DFT results

WZrTiS6, sheet
functional: LDA
E_vac − EF: 5.76 eV

YTaO4 (space group P-4m2), at 16 GPa
functional: PBE
theoretical band-gap energy: 2.37 eV
experiment: YTaO4 (phase not stated) at ambient pressure: optical gap 5.1 eV (absorbance spectrum)

Sc2AlGaO6 (space group Cm)
functional: MACE-MPA-0 (machine-learned potential)
volume per atom: 11.3 Å³/atom

intermetallic ZrAl2 (space group Fd-3m)
functional: PET-OMat-S (machine-learned potential)
speed of sound (longitudinal, polycrystalline): 7.010 km/s
transverse sound velocity vt of the polycrystalline aggregate: 4.316 km/s
θD from the mean sound velocity: 543.5 K

CSiO4 (space group I-4)
functional: PBEsol
harmonic mean of the directional hole effective masses: 3.567 m₀

Sn (space group P6_3/mmc)
functional: LDA
C44: 23.73 GPa
VRH Poisson's ratio: 0.248
estimated Vickers hardness (empirical correlation): 4.202 GPa
speed of sound (longitudinal, polycrystalline): 3.725 km/s
transverse sound velocity vt of the polycrystalline aggregate: 2.156 km/s
θD from the mean sound velocity: 222.3 K
experiment: Sn (I41/amd): Poisson's ratio 0.33 (293 K, annealed), Knoop hardness 6.8 kgf/mm² (10 g load, mechanically polished), longitudinal speed of sound 3.32 km/s (298 K), transverse speed of sound 1.67 km/s (polycrystal, 295 K), Debye temperature 200 K (low-temperature value)

PbSi3C2Ge2 (space group P3m1)
functional: GFN1-xTB (tight binding)
volume per atom: 18.4 Å³/atom

BiTaO4 (bismuth tantalum oxide) (space group Cmmm)
functional: vdW-DF-cx
remark: without LO-TO splitting
top zone-centre optical mode: 764 cm^-1

Mo2Zr2Se3Te5, sheet
functional: PBEsol
remark: doubtful
E_vac − EF: 4.67 eV

SiGe (space group P3m1)
functional: GFN1-xTB (tight binding)
volume per atom: 23.1 Å³/atom

In7GaAs8 (indium gallium arsenide) (space group Pm), -1.5% equibiaxial strain in (001)
functional: PBE
volume per atom: 28.6 Å³/atom

AgBr (silver bromide) (space group Fm-3m), at the lattice parameters of AgCl
functional: GFN1-xTB (tight binding)
average electron effective mass: 0.43 m₀
experiment: unstrained AgBr (Fm-3m): electron mass 0.29 m_e (polaron)

Nb3VO8 (niobium vanadium oxide) (space group Cmmm), uniaxial [010] strain of -1%
functional: HSE06
remark: not the ground state
magnetization M: 0.33 Bohr magnetons per atom

AlB7N8 (space group Pmm2)
functional: r2SCAN+D4
remark: doubtful
average electron effective mass: 0.82 m₀

LiNaClBr (space group R3m), uniaxial [0001] strain of -1.5%
functional: PBE
average electron effective mass: 0.39 m₀

LaB6 (lanthanum boride) (space group Pm-3m), 2 GPa
functional: r2SCAN
lowest zone-center optical phonon frequency (negative if imaginary): 195.7 cm^-1